Simulation summary

Crystal  Space group  System  Method  Remark  Result  experiment
tetragonal CoNdAsO  P4/nmm  -  r²SCAN  4f moments left out; the magnetic order is undecided  largest atomic moment 0.64 μB; magnetisation 0.10 T; size of the spin polarisation at Fermi level 36 %; lead of parallel spins over the best other order 0.0 meV per magnetic atom  ordered moment 1.39 μB (tetragonal ZrCuSiAs type, for Nd, 0.3 K, powder neutron diffraction)
Mg2SnSiP4  Pc  -  HSE06  -  computed band gap 2.3 eV  -
Mg3ZnO4  Pm-3m  F on O's site  a hydrogen-like model (on r²SCAN's band mass)  a hydrogen-like estimate  F's donor level below the conduction-band bottom, by HSE06 0.03 eV; defect's deepest level by HSE06, from the nearer band edge 0.03 eV  -
orthorhombic BeCN2  Pna21  (120) facet  r²SCAN  -  surface energy 1.6 J/m2  -
orthorhombic NH4Cd2ClF4  Pmmn  -  r²SCAN  -  bulk modulus 55 GPa  -
hexagonal Nb3Ba5O13  P63/m  (0001) facet  the study of adsorption in HSE06 (starting from r²SCAN's structures)  -  adsorption energy of H by HSE06 -2.75 eV  -
G-phase Pd16Zr6Si7  -  (331) facet  r²SCAN  -  surface energy 1.8 J/m2  -
orthorhombic Ti5ScN3  Imma  -  r²SCAN  -  bulk modulus 178 GPa  -